First-principles data

According to r2SCAN meta-GGA, NbPtAu (Cmcm, no. 63) has an electric field gradient Vzz at Au of -3.54 ×10²¹ V/m², an Au quadrupolar asymmetry parameter ηQ of 0.90, an absolute value of the nuclear quadrupole coupling constant of gold of 46.8 MHz and an Au NQR frequency ν_NQR (highest line) of 26.4 MHz.
According to r2SCAN+rVV10 with HSE06 band edges, Mn on Zn's site in CsHoZnTe3 (Cmcm) (in the growth that favours it most) has a defect formation energy of the 0 charge state for EF at the valence band edge of 0.02 eV.
According to r2SCAN with HSE06 band edges, an oxygen-site vacancy in Li8TaNb7O24 (R3, no. 146) (9b position, fractional coordinates 0.02, 0.67, 0.22) (remark: further charges may be stable) has a (+/2+) defect level below the bottom of the conduction band of 0.88 eV.
At the r2SCAN with HSE06 band edges level, tungsten incorporated on the uranium sublattice in UO3 (uranium trioxide) (Pm-3m, no. 221) (remark: further charges may be stable; The perfect crystal gains by a distortion that a defect or a carrier set off in another calculation, so it is probably unstable at 0 K, and these numbers are for the undistorted form) shows a (+/3+) defect level above the top of the valence band of 0.97 eV, a (+/3+) defect level below the bottom of the conduction band of 2.28 eV, a (0/+) defect level above the top of the valence band of 1.25 eV and a donor ionization energy (0/+) of 1.99 eV.
At the r2SCAN meta-GGA level, Sn3W(PO4)6 (R3) (at 300 K) shows a κL ∥ c (within one 100 nm grain) of 1.1 W/m-K.
According to r2SCAN with HSE06 band edges, barium incorporated on the potassium sublattice in KTlO2 (R-3m, no. 166) (under the most favorable growth conditions for the defect) (remark: further charges may be stable) has a defect formation energy with EF halfway between the VBM and CBM of -0.60 eV.
According to r2SCAN+U shifted to the HSE06 gap, CoF3 (cobalt trifluoride) (P3_121, no. 152) has a RI at 589 nm (polarization ⊥ c) of 1.66 and a RI at 589 nm (along c) of 1.68. As measured, CoF3 (R-3c) has a refractive index of 1.703 (at 589 nm, in the basal plane) and a refractive index of 1.726 (at 589 nm, along c).
According to r2SCAN + SOC, TaMnIrPt (Pmmm, no. 47) has a magnetocrystalline anisotropy energy per unit volume of 0.82 MJ/m³, a magnetic anisotropy ΔE of 0.31 meV per magnetic atom, an anisotropy field Ba of 3.7 T, a magnetic hardness parameter of 1.81 and a theoretical limit of the magnetic energy product (BH)_max of 63 kJ/m³.
At the r2SCAN meta-GGA level, CoPt2Al4 (R-3m, no. 166) shows a Co quadrupolar asymmetry parameter ηQ of 0.14, an electric field gradient Vzz at Pt of -2.03 ×10²¹ V/m² and a Pt quadrupolar asymmetry parameter ηQ of 0.52.
According to r2SCAN + SOC, Mn4Co3 (R-3, no. 148) has a magnetocrystalline anisotropy energy per unit volume of -0.025 MJ/m³ and a magnetic anisotropy ΔE of -0.0019 meV per magnetic atom.
At the r2SCAN meta-GGA level, Ti6PdGe (Pm-3) shows a Curie–Weiss temperature of 3.5 K.
At the r2SCAN meta-GGA level, SrB5O7F3 (Cmc2_1, no. 36) (temp. 600 K) shows a κL along a of 2.1 W/m-K, a lattice thermal conductivity along the b axis of 0.95 W/m-K and a lattice part of the thermal conductivity along c of 2.1 W/m-K.
According to GW (G0W0@r2SCAN), half-Heusler yttrium platinum antimonide has a calculated band gap of 0.55 eV. In the lab, it shows a band gap of 0.16 eV (high-temperature resistivity).
According to r2SCAN meta-GGA, Mg6Ir2Pt (P-3m1, no. 164) has an electric field gradient Vzz at Ir of -3.45 ×10²¹ V/m², an Ir quadrupolar asymmetry parameter ηQ of 0.00, an absolute value of the nuclear quadrupole coupling constant of iridium of 68.2 MHz, an Ir NQR frequency ν_NQR (highest line) of 34.1 MHz, an electric field gradient Vzz at Pt of 1.77 ×10²¹ V/m² and a Pt quadrupolar asymmetry parameter ηQ of 0.00.
At the r2SCAN+U level, Li2Mn(SO4)2 (lithium manganese sulfate) (P2_1/c, no. 14) (temp. 300 K) shows a τ_median of heat-conducting phonons of 4.7 ps.
At the r2SCAN meta-GGA level, CrMnFeGe (I-4m2) shows an E above hull of 84 meV atom⁻¹, a crystal binding energy relative to isolated atoms of 3.85 eV per atom, a D(EF) of 0.58 per eV per atom, a γ_band of 5.48 mJ/(mol K²) and a theoretical density of 7.25 g/cm3.
According to r2SCAN + SOC, holes in HgCd4Te5 (R3m, no. 160) (remark: The undoped crystal's own electrons and holes change the coefficient by 10 μV/K or more up to 10¹⁸ per cm³ at 600 K and up to 10¹⁹ at 900 K, and the second set's often at heavier doping and lower temperature too. Those values, of which some even have their sign reversed, hang on the gap, and on giving electrons and holes the same relaxation time. r2SCAN usually makes a gap too narrow. HSE06 gives these bands a gap of 0.75 eV) has a maximum PF/τ at 900 K with a Seebeck coefficient of at least 100 μV/K in magnitude of 17 ×10¹⁰ W/(m K² s).
At the HSE06 + SOC level, a GaSb/In0.75Ga0.25As0.375Sb0.625 heterostructure, (110) orientation, at the in-plane lattice constant of GaSb shows a VBO (GaSb relative to In0.75Ga0.25As0.375Sb0.625) of 0.028 eV and a calculated band gap of In0.75Ga0.25As0.375Sb0.625 of 0.147 eV.
According to r2SCAN with HSE06 band edges, tungsten incorporated on the niobium sublattice in Ba2AlNbO6 (barium aluminum niobate) (Fm-3m, no. 225) (remark: further charges may be stable) has a (0/+) defect level above the top of the valence band of 3.80 eV, a donor ionization energy (0/+) of 0.69 eV, an acceptor ionization energy (-/0) of 4.14 eV, a (-/0) defect level below the bottom of the conduction band of 0.34 eV, a (2-/-) defect level above the top of the valence band of 4.35 eV and a (2-/-) defect level below the bottom of the conduction band of 0.14 eV.
According to r2SCAN meta-GGA, Mg3PtAg (Cmcm, no. 63) has an electric field gradient Vzz at Pt of -3.53 ×10²¹ V/m² and a Pt quadrupolar asymmetry parameter ηQ of 0.18.
At the r2SCAN with HSE06 band edges level, chlorine incorporated on the oxygen sublattice in Lu3AlO6 (Cmc2_1, no. 36) (4a position (0, 0.46, 0.71), optimal growth conditions for forming this defect) shows a defect formation energy with EF halfway between the VBM and CBM of 1.14 eV.
According to HSE06 hybrid DFT, a scandium self-interstitial in Sc11Nb3O24 (P1, no. 1) (remark: further charges may be stable) has a (+/2+) defect level above the top of the valence band of 3.65 eV and a (+/2+) defect level below the bottom of the conduction band of 0.88 eV.
At the r2SCAN meta-GGA level, CsCr4VSe8 (P-1, no. 2) shows a magnetic moment at the V site of 1.84 Bohr magnetons.
According to HSE06 with a spin-orbit shift, the BiTeBr/BiI3 vdW heterojunction has a calculated band gap of BiI3 of 2.035 eV and a calculated band gap of BiTeBr of 1.226 eV.